With DFT-r2SCAN, we obtain for TiMoCu in P4/nmm a lattice parameter a of 3.136 angstrom, a lattice parameter c of 8.834 angstrom, a calculated density of 7.928 g/cm^3, an avg. NN distance r_NN of 2.624 angstrom and a shortest nearest-neighbor distance of 2.552 angstrom. With DFT-PBEsol, we obtain for FeCoPI in Pmm2 a theoretical E_gap of 0.00 eV. Calculations on ScTi2Ru3 in P4/mmm with PET-MAD-S 1.6 (machine-learned potential) yield a formation energy from the elements of -0.80 eV/atom. With HSE12, we obtain for a Pt-on-Au substitution (Pt(Au)) (site 1 of 3) in Sr2MgAu4In3 in C222 (substitution level 1/12) an electronic density of states near the Fermi level (within about 0.4 eV) of 0.391 states/eV per atom. Calculations on LuY2FeCo8 in R3m with DFT-r2SCAN yield a magnetization M of 1.10 Bohr magnetons per atom. With DFT-HSE06, we obtain for roquesite (copper indium sulfide) a V/N of 21.5 Å³ per atom. In the lab, it shows a volume of 21.22 Å³/atom (diffraction). Calculations on Ca3MgF8 in Immm with HSE06+BSE (remark: doubtful: differences from other cells or methods may come from unequal k-meshes, smearings or other settings) yield a ground-state direct-exciton binding energy of 1.617 eV and an excitation energy of the lowest-lying bright excitonic state of 7.512 eV. Calculations on HfZr3N4 in P4/mmm with mBEEF (remark: doubtful: it includes the strain energy of another functional's geometry) yield a formation energy from the elements of -1.84 eV/atom. With DFT-PBEsol, we obtain for the (010) surface plane of Fe2P2O7 (ferrous pyrophosphate) in C2/m (4.0 Å slab) a surface energy of 0.59 J/m^2. Calculations on CoPtNi3 in I4mm with DFT-PBEsol yield a polycrystalline shear wave velocity of 2.890 km s⁻¹ and a Debye temperature from elastic constants of 426.6 K. With DFT-PBEsol, we obtain for Z-phase TaCrN a V/N of 10.9 Å³ per atom. Calculations on the (110) surface plane of Rb2AgNiF6 in Fm-3m (5.9 Å slab) with DFT-HSE06 yield an ionization potential (IP) of 7.07 eV.